Calculated properties

According to AM05, half-Heusler PtSnTh has a ν (Hill average) of 0.328, an aggregate compressional wave velocity V_P of 3.911 km s⁻¹, a transverse elastic wave velocity in the polycrystal of 1.977 km s⁻¹ and a θ_D from the mean sound velocity of 224.4 K.

At the DFT (r2SCAN) level, BaAg2TiSe4 (space group I222) shows a theoretical band-gap energy of 0.26 eV.

At the AM05 level, tetragonal ordered W0.75Mo0.25O3 (space group P4/mmm) (remark: doubtful: it includes the strain energy of another functional's geometry) shows a formation energy of -2.05 eV per atom.

According to Stillinger-Weber (force field), hawleyite (CdS) (-1.5% biaxial strain in the (001) plane) has a volume per atom of 24.3 Å³/atom. Measurements on unstrained CdS (F-43m) find a volume of 24.81 Å³/atom (diffraction).

According to DFT (PBE), K2TaNbO6 (space group Pmm2) has a volume per atom of 13.3 Å³/atom.

According to DFT (PBEsol), cubic O6SnSr2Ti (space group Fm-3m) (-1% biaxial strain in the (001) plane) has a volume per atom of 12.4 Å³/atom.

According to MACE-MPA-0+D3(BJ) (machine-learned potential), trigonal C2SiTi (space group P3m1) (+1.5% biaxial strain in the (0001) plane, other dimensions held) has a strain-induced change in total energy of 6.831 meV atom⁻¹ and a mean in-plane stress (negative in compression) of 6.232 GPa.

At the DFT (PBE) level, monoclinic ordered Sn0.5Ge0.5O2 (space group P2/c) shows an electron effective mass of 0.17 m_0.

According to HSEsol, PbSb2O6-type CaO6Sb2 (+0.8% biaxial strain in the (10-10) plane) has a theoretical band-gap energy of 4.44 eV. Measurements on unstrained CaO6Sb2 (layered structure, P-31m) find a band gap of 3.6 eV.

According to DFT (PBEsol), monoclinic ordered MgSe0.75Te0.25 (space group Cm) (+1.5% biaxial strain in the (001) plane) has a volume per atom of 28.2 Å³/atom.

At the DFT (PBEsol) level, diamond (C) shows an incompressibility of 451 GPa. Experimentally, it has a bulk modulus of 450 GPa (diamond).

According to hybrid DFT (HSE06), Na2NiCl4 (space group I41/amd) (spins ferromagnetic) has a net magnetization of 0.29 μB/atom.

According to DFT (PBE), monoclinic Ni7PtSi8 (space group Cm) (at 5 GPa) has a volume per atom of 12.3 Å³/atom.

At the DFT (PBE) level, BaHgPbSe3 (space group P-6) shows a hole effective mass (harmonic mean over directions) of 0.880 m_0.

At the rSCAN level, an isolated sheet of CrGeTe3 shows an E_vac − E_CBM of 4.59 eV.

At the HSE06@PBE level, trigonal Al2GaN3 (space group P3m1) (P3m1 order with 17% unlike pairs) shows a theoretical direct band gap of 4.473 eV. In the lab, Al2GaN3 (alloy, P63mc) shows a band gap of 4.87 eV (film, optical transmittance and reflectance).